Calculated properties

Calculations on strontium tantalum oxide (Sr$_{5}$Ta$_{4}$O$_{15}$) (space group P$\bar{3}$m1) with DFT-HSE06 yield a computed lowest direct bandgap of 4.51 eV. When Sr5Ta4O15 (P-3m1) is measured, the band gap is 4.51 eV (powder, optical absorption). Calculations on β-stannous selenide with DFT-HSE06 yield a computed lowest direct bandgap of 0.71 eV. As measured, SnSe (orthorhombic (GeS-type, Pnma)) has a smallest direct gap of 1.07 eV (single crystal, 20 K, photoreflectance). Calculations on yttrium ruthenium oxide (Y$_{3}$RuO$_{7}$) (space group C222$_{1}$) with DFT-HSE06 yield a computed lowest direct bandgap of 2.45 eV. With DFT-HSE06, we obtain for Li2NdAgOTeS (space group Pmmn) (remark: 4f levels left out) a computed lowest direct bandgap of 2.61 eV. With DFT-HSE06, we obtain for Ge$_{2}$Sr$_{7}$Te$_{3}$ (space group C2/m) a computed lowest direct bandgap of 0.54 eV and a computed E$_{g}$^SOC of 0.46 eV. With DFT-r2SCAN, we obtain for K2Dy4Cu4S9 (space group C2/m) (remark: 4f levels left out) a computed lowest direct bandgap of 1.19 eV. With DFT-HSE06, we obtain for Ba$_{3}$GeS$_{4}$ (space group Pmn2$_{1}$) a computed lowest direct bandgap of 2.12 eV, a computed E$_{g}$^SOC of 2.12 eV, a ρ$_{calc}$ of 4.05 g cm⁻³ and an energy relative to competing phases of 56 meV/atom. Calculations on lithium thallium cadmium selenide (LiTlCd$_{2}$Se$_{4}$) (space group I$\bar{4}$2m) with DFT-HSE06 yield a computed lowest direct bandgap of 1.54 eV. Calculations on ordered BeTe$_{0.5}$Se$_{0.5}$ (space group Pna2$_{1}$) with DFT-HSE06 yield a computed lowest direct bandgap of 3.46 eV. With DFT-r2SCAN, we obtain for K$_{2}$ZnP$_{2}$O$_{7}$ (dipotassium zinc diphosphate) (space group P4$_{2}$/mnm) a computed lowest direct bandgap of 5.00 eV. Calculations on Ba3SiTe5 (space group I4/mcm) with DFT-HSE06 yield a computed lowest direct bandgap of 0.97 eV. With DFT-HSE06, we obtain for InAsS4 (space group I-4) a computed lowest direct bandgap of 3.31 eV and a computed E$_{g}$^SOC of 2.93 eV. With DFT-HSE06, we obtain for rubidium lithium aluminum arsenide (Rb$_{2}$LiAlAs$_{2}$) (space group Ibam) a computed lowest direct bandgap of 2.29 eV and a computed E$_{g}$^SOC of 2.13 eV. With DFT-HSE06, we obtain for zinc tungsten oxide (Zn$_{3}$W$_{3}$O$_{8}$) (space group P2$_{1}$3) a computed lowest direct bandgap of 2.23 eV and a computed E$_{g}$^SOC of 2.04 eV. Calculations on Y5Si3N9 (space group Cmce) with DFT-HSE06 yield a computed lowest direct bandgap of 3.04 eV. With DFT-HSE06, we obtain for ordered GeTe$_{0.5}$Se$_{0.5}$ (space group R3m) a computed lowest direct bandgap of 1.15 eV and a computed E$_{g}$^SOC of 0.55 eV. With DFT-HSE06, we obtain for Ba$_{2}$Ga$_{3}$Se$_{6}$Te$_{2}$Tl (space group P2/m) a computed lowest direct bandgap of 1.53 eV. Calculations on indium rhenium nitride (InRe$_{3}$N$_{6}$) (space group P6$_{3}$22) with DFT-HSE06 yield a computed lowest direct bandgap of 1.08 eV and a computed E$_{g}$^SOC of 1.06 eV. With DFT-HSE06, we obtain for AlBMgO$_{4}$ (space group P2$_{1}$/m) a computed lowest direct bandgap of 7.17 eV. Calculations on Sr8Ti7O20(O2)2 (space group P-1) with r2SCAN+U yield a computed lowest direct bandgap of 1.99 eV. With DFT-HSE06, we obtain for B$_{12}$MgSi$_{2}$ (space group Cm) a computed lowest direct bandgap of 2.25 eV. With DFT-HSE06, we obtain for As4GeSiZn2 (space group I-4, tetragonal) a computed lowest direct bandgap of 1.59 eV. Calculations on Ag2CuSbS4 (space group I-42m) with DFT-HSE06 yield a computed lowest direct bandgap of 0.69 eV. Calculations on kesterite Cu2ZnGeS4 (space group I-4) with r2SCANh yield a computed lowest direct bandgap of 1.82 eV, a ρ$_{calc}$ of 4.41 g cm⁻³ and an energy relative to competing phases of -16 meV/atom. When it is measured, the band gap is 2.25 eV (single crystal, spectroscopic ellipsometry at room temperature). When Cu2ZnGeS4 (orthorhombic, Pmn21) is measured, the density is 4.37 g/cm³ (experimental density).